DFT results

B2 CuZr, -3% biaxial strain parallel to (111) | DFT-PBEsol | D(E) averaged from about 0.2 eV below to about 0.2 eV above E_F 1.319 states/eV per atom | ⟨v_F⟩ 3.110 10⁵ m/s | highest spin magnetic moment among all atomic sites 0.004 Bohr magnetons | E_strained − E_unstrained 18.12 meV/atom | direction-averaged in-plane stress σ_ip (positive for tension) -5.771 GPa
TaAg3 in Pm-3m | DFT (LDA) | D(E) averaged from about 0.2 eV below to about 0.2 eV above E_F 1.762 states/eV per atom | ⟨v_F⟩ 2.219 10⁵ m/s
tetragonal Ag6InSn in P4/mmm, No. 123 | WC | D(E) averaged from about 0.2 eV below to about 0.2 eV above E_F 0.308 states/eV per atom
tetragonal Co2NiSi6 in I4/mmm, No. 139, uniaxial [110] strain of +1% | AM05 | D(E) averaged from about 0.2 eV below to about 0.2 eV above E_F 0.252 states/eV per atom
tetragonal BaYMn2O5 in P4/mmm, No. 123 | DFT-r2SCAN (remark: not the ground state) | D(E) averaged from about 0.2 eV below to about 0.2 eV above E_F 0.149 states/eV per atom | spin polarization near the Fermi level 38.26 % | highest spin magnetic moment among all atomic sites 3.925 Bohr magnetons [measured: BaYMn2O5 (P4/nmm): ordered moment = 2.91 μB (for Mn, powder neutron diffraction)]
LaGaAl2Sb4 in Cm | DFT-PBE | D(E) averaged from about 0.2 eV below to about 0.2 eV above E_F 0.098 states/eV per atom
hexagonal SiC in P6_3/mmc, No. 194 | DFT-PBEsol | D(E) averaged from about 0.2 eV below to about 0.2 eV above E_F 0.114 states/eV per atom | energy relative to the P63mc (form 1) phase 712.1 meV/atom
BaCaCr2O6 in P4/mmm, no spin | DFT-PBEsol | D(E) averaged from about 0.2 eV below to about 0.2 eV above E_F 0.584 states/eV per atom | energy difference ΔE relative to the ferromagnetically initialised solution 76.91 meV per Cr atom
YPbPS in P4/mmm, +2.4% biaxial strain in the (001) plane, other dimensions held | AM05 | D(E) averaged from about 0.2 eV below to about 0.2 eV above E_F 0.072 states/eV per atom
Pb4Ge3Sn in P3m1 | DFT-r2SCAN | D(E) averaged from about 0.2 eV below to about 0.2 eV above E_F 0.244 states/eV per atom
rhombohedral ordered Nb0.5Ta0.5 in R-3m, No. 166, lattice fixed to that of NbMo | PW91 | D(E) averaged from about 0.2 eV below to about 0.2 eV above E_F 1.151 states/eV per atom
tetragonal MnFe4Pt2Ni3 in P4mm, No. 99 | DFT-PBE | D(E) averaged from about 0.2 eV below to about 0.2 eV above E_F 0.800 states/eV per atom | spin polarization near the Fermi level -49.73 % | highest spin magnetic moment among all atomic sites 3.440 Bohr magnetons